Simulation summary

| crystal | space group | system | method | calculated band gap [eV] | measured |
|---|---|---|---|---|---|
| CdZnSe2 | P-4m2 | +3% biaxial strain in the (001) plane, other dimensions held | HSE06@PBE | 1.48 | unstrained CdZnSe2 (alloy, F-43m): band gap = 2.1 eV (experimental value quoted from Adachi's 2009 compilation) |